Computed values

| Compound | Symmetry | System | Method | Remark | E_vac − E_CBM [eV] | experimental value |
|---|---|---|---|---|---|---|
| rock-salt SnSe | Fm-3m | (001) surface, 9.0 Å film | DFT-r2SCAN | - | 3.74 | SnSe (orthorhombic (GeS-type, Pnma)): electron affinity 4.03 eV ((100) face, photoemission plus optical absorption) |
| Cu2S | - | (001)-oriented film, thickness ≈ 8 Å, Ag substituted for the outermost Cu | DFT-r2SCAN | - | 3.03 | - |
| B6C3Se2S | - | sheet | DFT-PBEsol | doubtful | 3.78 | - |
| Li4SSe | R-3m | (11-20) surface, 6.2 Å film | revTPSS | - | 2.04 | - |
| (11-20)-oriented BeZnO2 surface | P3m1 | 8.9 Å thick film | optB86b-vdW | - | 3.79 | - |
| ordered Hf0.5Zr0.5S2 | C2/m | two-dimensional structure, 1-layer | PBE0@PBE | - | 4.50 | - |
| (0 0 1)-oriented rock-salt RbBr surface | - | 17.0 Å thick film | SCAN | - | 1.20 | - |
| Sc4SSe3Te2 | - | two-dimensional structure | DFT (LDA) | - | 5.29 | - |
| MoSeTe | P-3m1 | two-dimensional structure, 3-layer slab | HSE06@PBE | doubtful | 4.09 | - |
| (0 1 0)-oriented HfTi2Si3C6 surface | Cm | 14.5 Å thick film | DFT-PBE | - | 3.67 | - |
| Bi2InSbS2Te4 | Pm | two-dimensional structure, 1-layer | r2SCAN+D4 | doubtful | 4.34 | - |
| (0 0 1)-oriented monoclinic HfO2 surface | - | 10.3 Å thick film | HSE06@PBE | - | 2.78 | HfO2 (phase not stated): electron affinity 2.5 eV |
| (11-20)-oriented ordered MgTe0.25Se0.75 surface | R3m | 10.8 Å thick film | SCAN | - | 3.26 | - |
| ZnTe | - | (10-10)-oriented film, thickness ≈ 11 Å, O substituted for the outermost Te | DFT-PBE | - | 4.54 | - |
| (1 1 0)-oriented SrCaPCl surface | P4/mmm | 6.1 Å thick film | PBEsol+D3(BJ) | - | 2.49 | - |
| (0 1 0)-oriented H-LaBO3 surface | - | 7.7 Å thick film | HSE06+D3(BJ) | - | 2.01 | - |
| tetragonal BiOCl | - | two-dimensional structure, 1-layer | HSE06@PBE | - | 4.39 | - |
| (1 0 0)-oriented Si3GeSn2 surface | Imm2 | 6.2 Å film with H-terminated surfaces | DFT-HSE06 | - | 3.27 | - |
| (11-20)-oriented AlYO3 surface | P3m1 | 9.9 Å thick film | DFT-PBEsol | - | 2.60 | - |
| (11-20)-oriented ordered Mg0.5Cd0.5Te surface | R3m | 4.6 Å thick film | DFT-HSE06 | - | 3.07 | - |
| orthorhombic GeS | Pnma | sheet, 1 layer | rVV10 | - | 3.37 | GeS (Pnma): electron affinity 4.11 eV (photoemission ionisation energy minus band gap) |
| LiAlO2 | P41212 | (001) surface, 4.7 Å film | PBE+D3 | - | 2.63 | - |
| ZnTiSb2 | R3m | two-dimensional structure, 1-layer | PBE+D3(BJ) | doubtful | 4.25 | - |
| (1 0 0)-oriented NaAlGe surface | P4/nmm | 8.4 Å thick film | DFT-r2SCAN | - | 3.12 | - |